First-principles data

rhombohedral BaPd₂Ga (R-3m, #166) | MS2 | theoretical band gap 0.00 eV
hexagonal close-packed Lu, +1.5% [11-20] uniaxial strain, lateral dimensions fixed | HSE06 | theoretical band gap 0.00 eV [experiment: unstrained Lu (P63/mmc): band gap 0 eV (a metal, no gap)]
monoclinic Pb₂Ti₄O₉F₂ (C2/m, #12), +1% isotropic strain within the (010) plane | PBE0 | theoretical band gap 4.49 eV [experiment: unstrained Pb2Ti4O9F2 (C2/m): optical gap 3.0 eV (at an unstated temperature, by diffuse reflectance spectroscopy)]
orthorhombic ZrTaMo₂S₈ (Pmm2, #25), +2% isotropic strain within the (010) plane | r2SCAN | theoretical band gap 0.00 eV
monoclinic Li₃VO₄ (P2/c, #13), same cell size and shape as Li₃NbO₄ | HSE06 | theoretical band gap 3.90 eV [experiment: unstrained Li3VO4 (Pmn21): optical gap 3.87 eV (single crystal, UV-visible transmission edge)]
cubic Ca₂WInO₆ (Fm-3m, #225), under 2 GPa | TM | theoretical band gap 0.00 eV
ScRhSnAl4 (P4/mmm), +1% biaxial strain in the (100) plane | HSE06 | theoretical band gap 0.00 eV
hexagonal FeWP₂ (P-6m2, #187) | HSE03 | theoretical band gap 0.00 eV
monoclinic P₄S₉ (P2₁/c, #14), -2% strain applied along the [100] axis | HSE06+D3(BJ) | theoretical band gap 3.41 eV
tetragonal Sr₂CaRuO₆ (I4/m, #87), -1.6% isotropic strain within the (001) plane | HSE06 (remark: doubtful) | theoretical band gap 0.68 eV
monoclinic Co₂Ag₂Ir₃ (Cm, #8), -0.8% isotropic strain within the (001) plane | HISS | theoretical band gap 0.00 eV
hexagonal TaMoC₂ (P-6m2, #187) | MN15-L | theoretical band gap 0.00 eV
tetragonal LaCu₂Ga₂ (P4/nmm, #129), same cell size and shape as SrCu₂Ga₂ | HSE12 | theoretical band gap 0.00 eV
orthorhombic C₄H₁₀N₂O₄ (Pccn, #56), +1% isotropic strain within the (010) plane | HSE06+D3(BJ) | theoretical band gap 7.01 eV
orthorhombic Y₂TiHf₃Ir₆ (Immm, #71) | rVV10+SOC | theoretical band gap 0.00 eV
cubic WCo₇ (Fm-3m, #225), +2% isotropic strain within the (001) plane | PBEsol | theoretical band gap 0.00 eV
orthorhombic RbHg₂AlTe₄ (I222, #23) | DSH | theoretical band gap 2.15 eV
GaAl3P4 (Pmm2) | QSGW | theoretical band gap 2.43 eV
MoCo3Si5 (P3m1) | AM05 | theoretical band gap 0.00 eV
trigonal Sc₂GeS (P3m1, #156) | r2SCAN | theoretical band gap 0.00 eV
Ta2TiMoSi4 (Pmm2), -1% uniaxial strain along [010] | LDA | theoretical band gap 0.00 eV
monoclinic C₃H₃ClN₂O₃ (P2₁/m, #11) | HSE06+D3(BJ) | theoretical band gap 4.30 eV
TaMnSe5 (P21/m), +1.5% uniaxial strain along [010] | HSE06 (remark: not the ground state) | theoretical band gap 0.00 eV
tetragonal NdPd₂Sn₂ (I4/mmm, #139), same cell size and shape as NdPd₂Ge₂ | r2SCAN (remark: doubtful: the cell isn't fully relaxed) | theoretical band gap 0.00 eV
Cd3HgTe4 (Fmm2) | r2SCAN | theoretical band gap 0.71 eV [experiment: Cd0.75Hg0.25Te (alloy, F-43m): optical gap 1.15 eV (film, electrodeposited as x = 0.72, annealed at 300 C with Hg loss, optical absorption)]
In2Zr2Se3S3 (Pm), +2% biaxial strain in the (001) plane | HSE06 | theoretical band gap 0.00 eV
scheelite-type YVO4 (I41/a) | AM05 | theoretical band gap 2.89 eV [experiment: YVO4 (I41/amd): band gap 3.5 eV]
triclinic C₃H₃P₇S₃ (P-1, #2) | optB88-vdW | theoretical band gap 0.00 eV
orthorhombic CO₂ (Pbcn, #60) | RS-DDH | theoretical band gap 11.67 eV
trigonal Cd₃HfRh₈ (P3m1, #156), same cell size and shape as Mg₃HfRh₈ | PBEsol | theoretical band gap 0.00 eV
trigonal Zr₃S₄Te₂ (P3m1, #156), under 4.5 GPa | MS0 | theoretical band gap 0.00 eV
Au8Ag (I4/mmm), -0.5% uniaxial strain along [110] | PBEsol | theoretical band gap 0.00 eV